DFT results

* half-Heusler lithium zinc phosphide: PET-MAD-S 1.6 (machine-learned potential) V/N 15.5 Å3/atom [experiment: volume 16.08 Å³/atom (diffraction)]
* Sr3ZrSn2O9 (No. 65), -1% biaxial strain parallel to (010): DFT (PBEsol) theoretical energy band gap 2.72 eV
* HfMoSi (No. 216): PET-OMat-S (machine-learned potential) elastic modulus C11 125.8 GPa, elastic modulus C12 107.7 GPa, elastic modulus C44 -18.46 GPa
* CoCu (No. 187): SevenNet-l3i5 (machine-learned potential) V/N 11.4 Å3/atom